First-principles data

At the DFT-PBE level, AlGa2N3 [P-3m1] (remark: doubtful) shows a directionally averaged hole effective mass (harmonic mean) of 0.734 m0. At the PET-OMat-S (machine-learned potential) level, Al2AsGaP2 [P3m1] shows an average volume per atom of 21.7 Å^3/atom. According to DFT-PBE, Al2PAs [P-4m2] (remark: doubtful: it includes the strain energy of another functional's geometry) has a relative energy vs. the P3m1 polymorph of -1.79 meV per atom. At the PET-OMat-S (machine-learned potential) level, Al2RhTi [Pmc21] (remark: without LO-TO splitting) shows a top zone-centre optical mode of 375 cm⁻¹. At the PW91 level, EuIn2Si2 [P4mm] (+2.4% axial strain in the [001] direction) shows a maximum local spin moment of 7.021 Bohr magnetons. At the r2SCAN+rVV10 level, rhombohedral Br3Cr shows a lowest zone-centre optic mode frequency (negative when imaginary) of 74.36 cm⁻¹. At the HSE03 level, O4SiSn [P2] shows a calculated E_g^dir of 4.135 eV. According to DFT-PBEsol, Al2Fe3Mo3 [R-3m] has a volumetric mass density of 8.117 g/cm^3, an average nearest-neighbour interatomic distance of 2.484 Å, a cell length a of 4.190 Å, a unit-cell edge length c of 20.56 Å and an average distance from the Al site to its 14 nearest neighbors of 2.742 Å. At the DFT-PBEsol level, Al2Cu5Ni [R-3m] (at the lattice parameters of AgCu5Al2) shows an average nearest-neighbour interatomic distance of 2.534 Å and an average distance from the Ni site to its 14 nearest neighbors of 2.713 Å. According to PET-OMat-S (machine-learned potential), CaLiP [P-62m] (remark: without LO-TO splitting) has a top zone-centre optical mode of 383 cm⁻¹. At the MACE-MPA-0 (machine-learned potential) level, O5TiW [Pmn21] (remark: without LO-TO splitting) shows a top zone-centre optical mode of 880 cm⁻¹. At the DFT-PBE level, BaSrZr2O6 [Pm] shows an effective mass of electrons of 0.56 m0. According to DFT-PBEsol, LiS2Y [R-3m] (at the lattice parameters of LiScS2) has an elastic stiffness c33 of 126.5 GPa, an elastic stiffness c44 of 44.39 GPa, a Poisson's ratio (Voigt–Reuss–Hill average) of 0.270, a polycrystalline longitudinal sound velocity of 6.282 km s⁻¹, a v_t (polycrystal) of 3.527 km s⁻¹ and a Debye temperature (elastic) of 451.9 K. At the DFT-PBE level, NbVSi2 [Pmmm] (remark: without LO-TO splitting) shows a top zone-centre optical mode of 421 cm⁻¹. According to DFT-PBEsol, InTi3 [P63/mmc] (at the lattice parameters of Ti3Al) (remark: doubtful) has an electronic DOS in a window of about ±0.2 eV centered on the Fermi energy of 0.767 states/eV per atom. According to PBEsol+D3, trigonal Te has an average volume per atom of 31.7 Å^3/atom. Measurements on it find a volume of 34.00 Å³/atom (diffraction).